Calculated properties

wurtzite HgS, in the unit cell of CdS / GGA-PBE (remark: without LO-TO splitting) / highest optical phonon frequency at Γ: 285 cm^-1; vs expt.: unstrained HgS (P3121): highest zone-centre phonon 342 cm⁻¹ (Raman and infrared spectroscopy)
ordered CuS0.5Se0.5 in P3m1, +1.5% uniaxial deformation along [0001] / GGA-PBE / average transverse strain: -0.253 %
CaH12O6I2 in P321 / GGA-PBEsol / V/N: 11.7 Å³/atom
SiGe2N4 in P21/m, +1% biaxial strain parallel to (001) / DFT-LDA / strain energy: 2.796 meV/atom / average of the two in-plane principal stresses (tension taken as positive): 3.939 GPa